Calculated properties

1. tetragonal Hf3SiO8 (space group I-42m): DD-RSH-CAM calculated smallest valence-to-conduction band gap at the same k-point 7.977 eV
2. cubic Cr2CuTe4 (space group Fd-3m), all spins aligned parallel: r2SCAN average DOS within approximately ±0.4 eV of the Fermi level 0.267 states/eV per atom, near-E_F spin polarization 31.33 %, largest single-site spin moment (m_max) 2.893 Bohr magnetons; vs experiment: Cr2CuTe4 (spinel, Fd-3m): ordered moment = 1.982 μB (for Cr, 298 K, B site)
3. monoclinic W2InCuO8 (space group C2/c): r2SCAN CBM effective mass 1.51 m0
4. tetragonal Zn2BeMgSe4 (space group I-42m): PBEsol density ρ 4.582 g/cm³, nearest-neighbor distance averaged over all atoms 2.330 angstrom, a 5.641 angstrom, lattice parameter c 10.93 angstrom, mean first-shell distance ⟨R⟩ for the Se site 2.237 angstrom
5. tetragonal Bi4Ca4K2RbCs (space group I4mm): SCAN0 calculated smallest valence-to-conduction band gap at the same k-point 2.304 eV
6. monoclinic Pt2SnHfS8 (space group P2/m), (001) plane strained biaxially by -1%: HISS+SOC calculated bandgap energy 0.98 eV
7. t-VLaO4, uniaxial [100] strain of +2%: TPSS CBM effective mass 1.26 m0
8. cubic GaSe (space group Fm-3m): LDA K_0 74 GPa; vs experiment: GaSe (P-6m2): bulk modulus = 28.6 GPa (the Reuss average, which is a lower bound, from measured elastic constants)
9. tetragonal Zn2CuMgSe4 (space group I-42m): LDA enthalpy of formation -0.53 eV/atom
10. KTaO3 (space group Pm-3m), +0.5% biaxial strain in the (110) plane: r2SCAN calculated bandgap energy 2.55 eV; vs experiment: KTaO3 (Pm-3m): band gap = 3.5 eV (n-type)
11. tetragonal MoZrSi (space group I4/mmm): r2SCAN volume per atom 17.2 Å3/atom
12. monoclinic Cd2Ag3PO6 (space group C2/m): r2SCAN K_0 129 GPa
13. Ag3Pd2Sn (space group C2), at 2.5 GPa: r²SCAN+SOC average DOS within approximately ±0.2 eV of the Fermi level 0.320 states/eV per atom
14. Ta8In (space group I4/mmm): r²SCAN+rVV10 average DOS within approximately ±0.2 eV of the Fermi level 0.908 states/eV per atom
15. Al13P2 (space group R-3m): HSE06 (remark: doubtful: it includes the strain energy of another functional's geometry) enthalpy of formation 0.12 eV/atom
16. triclinic C20H14N2O8 (space group P-1), at p = 4 GPa: r²SCAN+D3(BJ) relative volume variation -13.55 %
17. trigonal CsGeSbCl6 (space group P312): HSE06 enthalpy of formation -1.13 eV/atom
18. Pd5Ni4 (space group Immm), -1% uniaxial strain along [100]: PBEsol volume per atom 12.8 Å3/atom
19. double perovskite NbYBa2O6, uniaxial [111] strain of +0.5%: PBEsol (remark: doubtful) CBM effective mass 0.65 m0
20. WRu3CoSi5 (space group P4mm), -2.4% biaxial strain in the (001) plane: r2SCAN strain perpendicular to the (001) plane 2.079 %
21. ScInPbCl6 (space group P312), on the lattice of ScInPbBr6: PBEsol K_0 8 GPa
22. trigonal Pb2Pd4Mg3 (space group P-3m1): HSE06 calculated bandgap energy 0.00 eV
23. monoclinic TaHfO4 (space group C2/m): r2SCAN average DOS within approximately ±0.4 eV of the Fermi level 0.249 states/eV per atom
24. orthorhombic Al6AgNiRu2 (space group Amm2): LDA calculated bandgap energy 0.00 eV